crystal  space group  system  functional  remark  theoretical bandgap [eV]  measured
HfSc2N  #71  under biaxial strain of -2.4% in the (001) plane  hybrid DFT (HSE06)  -  0.0  -
pyrite-type zinc dioxide  -  -  DFT (PBEsol)  -  2.2  ZnO2 (Pa-3): band gap 4.5 eV (nanostructure, optical measurement)
CdS  P3121  -  hybrid DFT (HSE06)  doubtful  1.5  CdS (hexagonal (greenockite)): band gap 2.42 eV (direct)
AlB3As4  R3m  -  hybrid DFT (HSE06)  -  0.8  -
K2CsI3  #164  -  HISS+SOC  -  4.9  -
SnCdS2  #38  constrained to the PbSnS2 lattice  rVV10  -  0.0  -
cubic lanthanum iron oxide  -  -  hybrid DFT (HSE06)  doubtful  1.4  -
In3CdBa  #119  under uniaxial strain of -2% in the [100] direction  HISS  -  0.0  -
Zn2HgTe3  #5  -  hybrid DFT (HSE06)  -  1.2  -
CdHf2C  #166  -  hybrid DFT (HSE06)  -  0.0  -
Zn2Mg2S3Te  #38  [010] axis strained by -3.6%, remaining dimensions unchanged  optB86b-vdW  -  1.2  -
InMgP  #156  -  DFT (r2SCAN)  -  0.0  -
Al4N2PSb  #8  -  hybrid DFT (HSE06)  -  0.0  -
SnGaAg2Sr  #107  constrained to the SrAg2GaGe lattice  HISS  -  0.0  -
gold(III) phosphate  #15  -  PBEsol+D3(BJ)  -  1.7  -
Al4TeSe2S  Pm  -  HSE06+D3(BJ)  -  1.6  -
AlPdCa  #129  -  hybrid DFT (HSE06)  -  0.0  -
AgAu2CuCs4  #25  -  hybrid DFT (HSE06)  -  0.0  -
ZnBe3S2Se2  #160  under biaxial strain of -1.5% in the (0001) plane  B1WC  -  2.5  -
Sr3BaCl4Br4  #107  -  DFT (PBEsol)  -  4.2  -
ordered Sr0.5Ba0.5O2  #12  -  DD-r²SCANH  -  5.7  -
ordered W0.5Mo0.5Se2  #8  under an applied pressure of 6 GPa  rVV10  -  0.7  W0.5Mo0.5Se2 (monolayer, P63/mmc): optical gap 1.57 eV (monolayer, 300 K, photoluminescence)
2H-CuYO2  #194  under biaxial strain of +0.8% in the (10-10) plane  hybrid DFT (HSE06)  -  4.0  unstrained CuYO2 (phase not stated): optical gap 3.5 eV
BiAgFr2Br6  #225  -  DFT (r2SCAN)  -  1.7  -
TiRuAl2  F-43m  -1.2% biaxial strain in the (001) plane  DFT (LDA)  -  0.4  -
BeHg2Zn2Te5  R3m  -  HISS  -  1.3  -
diyttrium trisulfide  #70  constrained to the Sc2S3 lattice  hybrid DFT (HSE06)  -  1.8  unstrained Y2S3 (monoclinic, P21/m): band gap 2.58 eV
Al2In3P3Sb2  #160  constrained to the In3Al2As3Sb2 lattice  DFT (r2SCAN)  -  0.0  -
Zn4SnTe5  R-3m  -  hybrid DFT (HSE06)  -  0.0  -
BiLaRb2S4  #10  under an applied pressure of 4 GPa  DSH  -  3.2  -
V2O  #164  -  hybrid DFT (HSE06)  -  0.0  -
Y8Si5C  #82  under biaxial strain of -1.2% in the (001) plane  DFT (r2SCAN)  -  0.0  -